Computed values

| compound | symmetry | method | formation energy from the elements [eV atom⁻¹] | observed |
|---|---|---|---|---|
| K2SnBi | P4/mmm | r²SCAN+rVV10 | -0.27 | - |
| K2ZnF4 | I4/mmm | r2SCAN | -2.87 | - |
| Ca3Pd | Cmcm | PBEsol | -0.41 | - |
| Bi(BF4)F2 | P-1 | r²SCAN+rVV10 | -2.86 | - |
| PdCuZn2 | Fm-3m | PBEsol | -0.32 | - |
| AgP8I | Pm | r2SCAN | -0.03 | - |
| MgInS2Br | R-3m | optB86b-vdW | -1.06 | - |
| PdPtZn2 | P4/mmm | PBEsol | -0.58 | - |
| Cs2MgI4 | I4/mmm | r²SCAN+rVV10 | -1.54 | - |
| Li8As2Te | Immm | r2SCAN | -0.89 | - |
| rock-salt HoBi | - | r2SCAN | -1.08 | formation enthalpy -220.6 kJ/mol (powder, 298 K, Knudsen effusion mass spectrometry) |
| NaLiHg2 | Fm-3m | r2SCAN | -0.28 | - |
| PbY2I2 | P-3m1 | r²SCAN+rVV10 | -1.25 | - |
| KNa2LuF6 | P21 | r2SCAN | -3.53 | - |
| CdPdIr2O6 | Cmmm | r2SCAN | -0.92 | - |
| Mn2Co3Ge | R-3m | r2SCAN | -0.15 | - |
| PdPtS2 | Pmmm | r2SCAN | -0.50 | - |
| Mg3Hg | P63/mmc | r2SCAN | -0.16 | Mg3Hg (phase not stated): formation enthalpy -84.5 kJ/mol (298 K, Knudsen effusion mass spectrometry) |
| CsLaAg2Hg2 | P-3m1 | r2SCAN | -0.28 | - |
| Be5CN2 | I-4m2 | r2SCAN | -0.76 | - |
| CsSnVO4 | P63mc | r²SCAN+rVV10 | -2.23 | - |
| LiScB2C2 | P-6m2 | r2SCAN | -0.51 | - |
| Ba3Cu2S2F4 | I4/mmm | optB86b-vdW | -2.68 | - |
| CsCuSnS3 | P2221 | r2SCAN | -0.73 | - |
| CuTeSeCl | P21/c | r²SCAN+D4 | -0.39 | - |
| CaBiO2Cl | P21/m | HSE06 | -2.06 | - |
| ScAsP4 | P21/m | HSE06 | -0.51 | - |
| Lu(BF4)F2 | Pbca | r2SCAN | -3.73 | - |
| Na5O2Cl | R3m | r²SCAN+rVV10 | -1.48 | - |
| LuCu2Be2 | I4/mmm | PBEsol | -0.12 | - |
| NaCrSe2 | R-3m | r2SCAN | -1.10 | - |
| Cu2Al3 | P-3m1 | r2SCAN | -0.20 | - |